| crystal | space group | system | functional | remark | volume [Å³ per atom] | experimental value |
|---|---|---|---|---|---|---|
| Ta5WMn4 | P4/mmm | pressure: 6 GPa | DFT-PBEsol | - | 14.2 | - |
| MgCd2SnO4 | Imm2 | at 20 GPa | DFT-PBEsol | - | 11.7 | - |
| hexagonal SrNiO3 | - | pressure: 6 GPa | rev-vdW-DF2 | - | 11.3 | - |
| Mo2InC | R3m | - | DFT-r2SCAN | - | 14.6 | - |
| InHO | P-1 | - | SevenNet-0+D3(BJ) (machine-learned potential) | - | 15.0 | - |
| GeSi7 | R-3m | - | DFT-PBEsol | - | 21.7 | - |
| Na6AsPS8 | Pm | uniaxial strain ε = +2% along [001] | PET-OMAD-S (machine-learned potential) | - | 26.4 | - |
| Mg2Cd2S3Se | Cmm2 | - | DFT (LDA) | - | 23.6 | - |
| TaMoN2 | P-3m1 | - | MACE-MPA-0 (machine-learned potential) | - | 10.5 | - |
| TaRhPdZn | I-4m2 | - | DFT-PBEsol | - | 14.5 | - |
| Cs6BiSbSe6 | R3m | - | DFT-PBEsol | - | 39.7 | - |
| HgZn2Cd2STe4 | P1 | P1 ordering, 50% unlike pairs | DFT-HSE06 | - | 30.5 | - |
| Ga3AsTe3 | R3m | pressure: 1.5 GPa | BEEF-vdW | doubtful: it relaxed to a cell whose proportions differ from the given one's by over 8% | 30.1 | - |
| W4S4Te3Se | Cm | - | r2SCAN+D3(BJ) | - | 20.9 | - |
| AuScBrI3 | P1 | - | rVV10 | - | 38.2 | - |
| SbGaN2 | P-3m1 | - | DFT-PBEsol | - | 13.2 | - |
| HfZr2NiSi4 | Pm | -1.5% biaxial strain parallel to (010) | MACE-MPA-0 (machine-learned potential) | - | 16.0 | - |
| Hf2SnS4Se2 | P3m1 | +0.75% biaxial strain parallel to (0001) | r2SCAN+rVV10 | - | 23.8 | - |
| NaTlAu2I4 | I222 | - | DFT (LDA) | - | 32.7 | - |
| CS14 | R-3m | at 2 GPa | r2SCAN+D3(BJ) | - | 22.7 | CS14 (R-3m) at ambient pressure: volume 25.30 Å³/atom (diffraction) |
| CsBi4Te6 | C2/m | - | PET-OMAD-S (machine-learned potential) | - | 36.1 | volume 36.49 Å³/atom (293 K, diffraction) |
| Pt8SeS7 | P1 | uniaxial strain ε = -0.8% along [010] | DFT-HSE06 | - | 17.3 | - |
| Nb6C | P-31m | - | DFT (LDA) | - | 16.3 | - |
| RuAl2 | Fddd | uniaxial strain ε = +2.4% along [010] | AM05 | - | 13.9 | - |